Calculated properties

According to DFT-HSE06, tetragonal lanthanum hafnium arsenide LaHfAs (P4/nmm, #129) has a bulk modulus B0 of 85 GPa.
At the PET-OMat-S (machine-learned potential) level, YNiSb (P63/mmc) (on the lattice of YNiAs) shows a softest optical mode frequency at q = 0 (negative if unstable) of -77.24 cm⁻¹.
At the DFT-r2SCAN level, YBiO4 (C2/c) shows a volume of 13 A^3/atom.
At the WC level, trigonal ZrGe₂O₆ (P3̄1m, #162) shows a hole effective mass (harmonic mean over directions) of 1.953 m0.
According to DFT-PBEsol, cubic scandium nickel arsenide ScNiAs (F4̄3m, #216) (-1% equibiaxial strain in (001)) has a theoretical minimum direct band gap of 1.292 eV.
At the HISS+SOC level, Al5P3Sb2 (R3m) (-3% biaxial strain in the (10-10) plane) shows a theoretical minimum direct band gap of 1.138 eV, a ΔE vs. the undeformed cell of 22.24 meV atom⁻¹ and an average in-plane stress (σxx + σyy)/2 (tensile > 0) of -5.186 GPa.
At the DFT-r2SCAN level, trigonal MgCd₃SeTe₃ (P3m1, #156) (uniaxially strained by +1.5% along [112̄0]) shows a volume of 33 A^3/atom.
According to r2SCAN50, tetragonal In₂GaP₂As (I4̄m2, #119) (+1.5% equibiaxial strain in (001)) has a theoretical minimum direct band gap of 3.251 eV.
According to PET-OMat-S (machine-learned potential), tetragonal lead cadmium tin telluride Pb₂CdSnTe₄ (P4mm, #99) has a softest optical mode frequency at q = 0 (negative if unstable) of -39.06 cm⁻¹.
At the WC level, CdHgSTe (Pmm2) (+0.8% biaxial strain in the (001) plane) shows a ΔE vs. the undeformed cell of 0.432 meV atom⁻¹ and an average in-plane stress (σxx + σyy)/2 (tensile > 0) of 0.285 GPa.
At the HISS level, HgGa4Sb4Te (R3m) shows a theoretical minimum direct band gap of 0.919 eV.
According to DFT-r2SCAN, tetragonal Mo-Al compound MoAl (P4/nmm, #129) has a Debye temperature from elastic constants of 537.5 K.
According to DFT-r2SCAN, rhombohedral indium gallium phosphide In₄GaP₅ (R3m, #160) has a volume of 25 A^3/atom.
According to DFT-r2SCAN, rhombohedral Mn-Fe-Pt compound MnFe₂Pt (R3̄m, #166) (at the lattice parameters of MnFe₂Ni) has a ⟨dNN⟩ of 2.542 Å and a mean Pt-site bond distance (CN = 12) of 2.609 Å.
At the r2SCAN+SOC level, L10 NiFe (P4/mmm, #123) (strained +3.6% in shear between [001] and [100]) shows a magnetic moment of 1.8 μB/atom. In the lab, unstrained NiFe (alloy, Fm-3m) shows a saturation moment per atom of 1.64 μB (magnetic induction).
At the r2SCAN+D3(BJ)-ATM level, monoclinic SrCaY₂Au₄Zn₄ (C2/m, #12) shows a theoretical band gap of 0.0 eV.
According to MACE-MPA-0+D3(BJ) (machine-learned potential), tetragonal silver aluminum telluride AgAlTe₂ (I4̄2d, #122) has a volume of 30 A^3/atom. As measured, it has a volume of 29.31 Å³/atom (diffraction).
At the r2SCAN+SOC level, C11b Ti₂Pd (uniaxially strained by -1.5% along [100]) shows a volume of 16 A^3/atom. When unstrained Ti2Pd (I4/mmm) is measured, the volume is 16.00 Å³/atom (diffraction).
At the DFT-PBEsol level, tetragonal Ru-Rh-Al compound Ru₄RhAl₅ (P4/mmm, #123) shows a c33 of 350.4 GPa, a c44 of 129.2 GPa, a VRH Poisson's ratio of 0.276, a vL (polycrystal) of 6.776 km/s, a vt (polycrystal) of 3.767 km/s and a Debye temperature from elastic constants of 529.1 K.
At the DFT-r2SCAN level, tetragonal Pt-Cu-Ga compound PtCuGa₂ (I4̄m2, #119) shows a softest optical mode frequency at q = 0 (negative if unstable) of 98.21 cm⁻¹.
At the MACE-MPA-0 (machine-learned potential) level, rhombohedral CaB₂SnO₆ (R3̄c, #167) shows a softest optical mode frequency at q = 0 (negative if unstable) of 57.90 cm⁻¹.
At the DFT-PBEsol level, hexagonal Ti₄C₂SbAs (P6̄m2, #187) shows a volume of 14 A^3/atom.
At the PET-OMat-S (machine-learned potential) level, CaMg6Y (P-6m2) shows a bulk modulus B0 of 34 GPa.
At the DFT-r2SCAN level, AlBP2 (R3m) (+2% uniaxial strain along [0001]) (remark: without LO-TO splitting) shows a highest-frequency Γ mode without LO–TO splitting of 688 cm⁻¹.